First-principles data

r²SCAN run on AgCdGeNaSe4 (space group I-4), uniaxial strain ∥ [100]: -0.5% finished: volume = 27.4 Å³ per atom
HSE06 run on potassium sodium titanium telluride (K2Na2TiTe4) (space group C222) finished: volume = 41.9 Å³ per atom
r²SCAN run on Co3N (space group P6322) (remark: doubtful) finished: volume = 9.5 Å³ per atom
PET-OMat-S (machine-learned potential) run on CGeSi5Sn (space group Pmm2) finished: volume = 19.4 Å³ per atom
SCAN+rVV10 run on Sc2InGaN4 (space group R3m), +0.8% uniaxial strain along [0001] finished: volume = 11.2 Å³ per atom
PET-OMat-S (machine-learned potential) run on Al2As3In2Sb (space group R3m), uniaxial strain ∥ [1-100]: +1% finished: volume = 28.1 Å³ per atom
PBEsol run on CsZnInBr4Cl2 (space group C2) finished: volume = 34.3 Å³ per atom
SCAN run on Ag-Cu-In compound Ag2CuIn (space group P4/mmm) finished: volume = 16.7 Å³ per atom
HSEsol run on strontium copper fluoride (SrCuF4) (space group I4/mcm) finished: volume = 13.8 Å³ per atom [expt.: volume 14.16 Å³/atom (diffraction)]
PET-OMAD-S (machine-learned potential) run on indium scandium gold silicide (InScAu2Si2) (space group P-6m2) finished: volume = 18.0 Å³ per atom
PBEsol run on Br3IK2 (space group C2/m) (remark: doubtful) finished: volume = 41.0 Å³ per atom
SevenNet-0 (machine-learned potential) run on AlC2CsO3S3 (space group P1) finished: volume = 19.9 Å³ per atom
PBEsol run on CsPbInCl6 (space group P312), -2.4% uniaxial strain along [11-20] finished: volume = 36.1 Å³ per atom
r2SCAN+rVV10 run on Sr-Ni-In compound SrNi2In2 (space group I4/mmm) finished: volume = 20.5 Å³ per atom
HISS run on MAX-phase AlNTi2 finished: volume = 12.8 Å³ per atom
r²SCAN run on sodium lutetium chloride (Na3LuCl6) (space group R3) finished: volume = 25.5 Å³ per atom
PBEsol run on calcium bismuth oxide (CaBi2O6) (space group P-31m) finished: volume = 14.7 Å³ per atom
HSE06 run on AlGaIn2SeTe3 (space group Cm) finished: volume = 31.3 Å³ per atom
HSE06 run on Ti-W-Pd compound Ti3WPd2 (space group Cmmm), at p = 3 GPa finished: volume = 15.3 Å³ per atom
r²SCAN run on W-Pt-Ni compound WPt2Ni (space group I4/mmm) finished: volume = 14.1 Å³ per atom
r²SCAN run on Y-Ni-Sn compound Y2Ni2Sn (space group Immm) finished: volume = 19.8 Å³ per atom
r2SCAN+D3(BJ)-ATM run on zinc indium aluminum sulfide (Zn3InAlS6) (space group R3m) finished: volume = 20.1 Å³ per atom
PET-OMat-S (machine-learned potential) run on BiLi2PSr2 (space group P-6m2) finished: volume = 26.1 Å³ per atom
SOGGA run on CIn2O (space group I-42d) finished: volume = 16.1 Å³ per atom